| crystal | space group | experiment | method | volume per atom [Å3/atom] |
|---|---|---|---|---|
| weissbergite (thallium antimony disulfide) | P-1 | volume = 26.66 Å³/atom (diffraction) | PBE | 29.5 |
| orthorhombic thallium(III) oxide fluoride (TlOF) | Pbcm | - | r2SCAN | 14.0 |
| rhombohedral Fe1 S3 Si1 | R3c | - | r2SCAN | 14.9 |
| orthorhombic lead europium telluride (PbEu3Te4) | Pmmm | - | r2SCAN+rVV10 | 34.7 |
| LaVN3 | Pm-3m | - | PBE | 11.9 |
| orthorhombic gadolinium plutonium oxide (Gd2PuO6) | Immm | - | r2SCAN | 12.8 |
| monoclinic cesium strontium rhenium oxide (CsSr2ReO6) | C2/m | - | r2SCAN | 15.6 |
| Sc3Be4Ge4 | P-3m1 | - | r2SCAN | 15.7 |